First-principles data

With rVV10, we obtain for Ruddlesden-Popper Ba2ZrO4 (I4/mmm) (-4.5% biaxial strain in the (001) plane) a computed electronic band gap of 3.23 eV.

With HSE06, we obtain for Sc1 Si1 Y1 (P4/nmm) a computed electronic band gap of 0.00 eV.

With r²SCAN, we obtain for B2 C2 Ca1 (I4/mcm) a computed electronic band gap of 0.67 eV.

Experimentally, ZnTe (P63mc) has a band gap of 2.3 eV (nanostructure, micro-photoluminescence of single nanowires at room temperature). With r²SCAN, we obtain for wurtzite ZnTe (P63mc) a computed electronic band gap of 1.83 eV.

Calculations on Be1 Ge2 Mg1 P4 (I-4) with HSE06 yield a computed electronic band gap of 1.96 eV.

With r2SCAN+D3(BJ), we obtain for Mg1 O6 Se1 Sn1 (P312) a computed electronic band gap of 2.50 eV.

Calculations on F6 Ni1 Sn1 (R-3) (-2% uniaxial strain along [0001]) with LAK yield a computed electronic band gap of 3.32 eV.

With M06, we obtain for ordered In0.25Ga0.25Al0.5P0.5Sb0.5 (P2) a computed electronic band gap of 1.40 eV.

With PBEsol, we obtain for P1 Sr1 (Immm) (on the lattice of SrAs) (remark: doubtful: the gap is so narrow that the bands may be crossed or inverted) a computed electronic band gap of 0.02 eV.

When unstrained SiC (33R, R3m) is measured, the band gap is 3.0 eV. With GFN1-xTB (tight binding), we obtain for 33R-SiC (+1% biaxial strain in the (11-20) plane) a computed electronic band gap of 2.22 eV.

With r²SCAN, we obtain for Al2 Fe7 (P-3m1) (+3.6% biaxial strain in the (0001) plane) a computed electronic band gap of 0.00 eV.

With HSE06, we obtain for ZnV2Te4 (C2/m) a computed electronic band gap of 0.00 eV.

With HSE06, we obtain for ordered In0.5GaAl0.5NAs (Pm) (at 2 GPa) a computed electronic band gap of 0.00 eV.

Calculations on Ba2 Br5 (Ibam) (-0.75% biaxial strain in the (001) plane) with r²SCAN yield a computed electronic band gap of 0.00 eV.

Calculations on NaLi3Cl2I2 (C2) with DD-RSH-CAM+SOC yield a computed electronic band gap of 6.71 eV.

With WC, we obtain for Ag1 Cd2 Y3 (P4/mmm) a computed electronic band gap of 0.00 eV.

With r²SCAN, we obtain for C1 Ca1 O3 (Imm2) a computed electronic band gap of 5.37 eV.

With HSE06, we obtain for ordered AuIn0.5Al1.5 (P-4m2) a computed electronic band gap of 0.00 eV.

With B1WC, we obtain for HfGeO4 (I41/amd) a computed electronic band gap of 5.92 eV.

Calculations on ordered Mg0.4Hg0.4Zn0.2S (R3m) (on the lattice of Cd2Hg2ZnS5) with HSE06 yield a computed electronic band gap of 1.40 eV.

Calculations on ZnCd2C3N6 (C2/m) (+2% biaxial strain in the (010) plane, other dimensions held) with DD-RSH-CAM yield a computed electronic band gap of 4.53 eV.

Experimentally, Mo1 Te2 (phase not stated) has a band gap of 1.0 eV (bulk). Calculations on Mo1 Te2 (P-6m2) with DD-PBE0 yield a computed electronic band gap of 1.37 eV.

Calculations on ordered Mn2Ga0.5Al0.5 (Cmmm) (-2.4% biaxial strain in the (001) plane) with HSE06 yield a computed electronic band gap of 0.00 eV.

Calculations on ordered In0.75Al0.25As0.75Sb0.25 (Pmm2) with HSE06 yield a computed electronic band gap of 0.47 eV.

With HSE03, we obtain for As1 Ga2 In2 N3 (Pmm2) (+1.2% biaxial strain in the (010) plane) a computed electronic band gap of 0.00 eV.

Calculations on Ba1 Br1 Se1 (Immm) (-4.5% uniaxial strain along [010]) with r²SCAN yield a computed electronic band gap of 1.71 eV.

Calculations on Pt5 Ti1 (Cmmm) (on the lattice of TiRu5) with BEEF-vdW yield a computed electronic band gap of 0.00 eV.

Calculations on In2 Mg1 (R32) with r²SCAN yield a computed electronic band gap of 0.00 eV.

Calculations on ordered CaCuAs0.5Sb0.5 (P-6m2) (-1.2% biaxial strain in the (10-10) plane) with r²SCAN yield a computed electronic band gap of 0.00 eV.

When unstrained Te (trigonal, P3121) is measured, the band gap is 0.32 eV (quoted from earlier literature). With WC, we obtain for Te (P3121) (+0.5% uniaxial strain along [0001]) a computed electronic band gap of 0.39 eV.

Experimentally, unstrained Ti (P63/mmc) has a band gap of 0 eV (a metal, no gap). With PBEsol, we obtain for alpha-Ti (P63/mmc) (+3.6% shear strain between [0001] and [11-20]) a computed electronic band gap of 0.00 eV.

Calculations on Ca2NF (I41/amd) with HSE06 yield a computed electronic band gap of 2.81 eV.